First-principles data

Cs₂HfF₆ [Fm3̄m, #225], at 5 GPa by SevenNet-0 (machine-learned potential) -> V/N 19 Å³ per atom; vs lab value: Cs2HfF6 (P-3m1) at ambient pressure: volume 19.65 Å³/atom (diffraction)
CSi₃O₈ [P3m1, #156] by MACE-MPA-0 (machine-learned potential) -> V/N 15 Å³ per atom
Cs2Sr2Cl3Br3 [P-4m2] by PBE -> V/N 41 Å³ per atom
BaGaGeH [P3m1, #156], +4.5% biaxial strain parallel to (112̄0) by PBE+D3 -> V/N 23 Å³ per atom
Li₃N [P6/mmm, #191] by r²SCAN -> V/N 11 Å³ per atom; vs lab value: volume 11.36 Å³/atom (diffraction)
wurtzite InAs [P6₃mc, #186] by GFN1-xTB (tight binding) -> V/N 28 Å³ per atom; vs lab value: InAs (F-43m): volume 27.79 Å³/atom (diffraction)
bcc Fe [Im3̄m, #229] by LDA -> V/N 11 Å³ per atom; vs lab value: volume 11.73 Å³/atom (diffraction)
cubic HfV₂O₇ [Pa3̄, #205] by PET-OMat-S (machine-learned potential) -> V/N 18 Å³ per atom; vs lab value: volume 16.77 Å³/atom (diffraction)
Ag₄PdNiSn₂ [Pm, #6], +2% biaxial strain parallel to (001) by SevenNet-0 (machine-learned potential) -> V/N 18 Å³ per atom
CoNiCu [C2, #5], -4.5% biaxial strain parallel to (010) by AM05 -> V/N 10 Å³ per atom
ordered W₀.₅Mo₀.₅Se₂ [Cc, #9] by GFN1-xTB (tight binding) (remark: doubtful: it relaxed to a cell whose proportions differ from the given one's by over 8%) -> V/N 19 Å³ per atom
GeSi₂N₄ [P2₁/m, #11] by PBE -> V/N 11 Å³ per atom
TaNb₂N₃ [Cm, #8], -0.75% strain applied along the [010] axis by PET-MAD-S 1.6 (machine-learned potential) -> V/N 11 Å³ per atom
VRuGe [Ima2] by PBE -> V/N 14 Å³ per atom
vacancy-ordered double perovskite Rb₂MoCl₆ by LDA -> V/N 24 Å³ per atom
CO₂ [P6₃/mmc, #194] by LDA -> V/N 10 Å³ per atom; vs lab value: CO2 (Pa-3): volume 14.82 Å³/atom (150 K, diffraction)
BaSrMgTeO₆ [F4̄3m, #216] by PBE+D3(BJ) -> V/N 13 Å³ per atom
ordered Sn₀.₄Si₀.₁Ge₀.₅ [Imm2, #44], +3% strain applied along the [010] axis by r²SCAN -> V/N 28 Å³ per atom
YNbFe4 [F-43m] by PET-OMat-S (machine-learned potential) -> V/N 14 Å³ per atom
MnFeNi [I4mm, #107] by MACE-MPA-0 (machine-learned potential) -> V/N 11 Å³ per atom
cubic InN by PET-OMat-S (machine-learned potential) -> V/N 16 Å³ per atom; vs lab value: InN (P63mc): volume 15.39 Å³/atom (diffraction)
BaS [P6₃/mmc, #194], +0.8% strain applied along the [11̄00] axis by PBE+D3 -> V/N 33 Å³ per atom; vs lab value: unstrained BaS (Fm-3m): volume 32.58 Å³/atom (diffraction)
ordered Ta₀.₅Nb₀.₅Al₃ [C2, #5] by MACE-MPA-0 (machine-learned potential) -> V/N 15 Å³ per atom
LiHNb₂O₆ [R3, #146], at 1.5 GPa by MACE-MPA-0 (machine-learned potential) -> V/N 10 Å³ per atom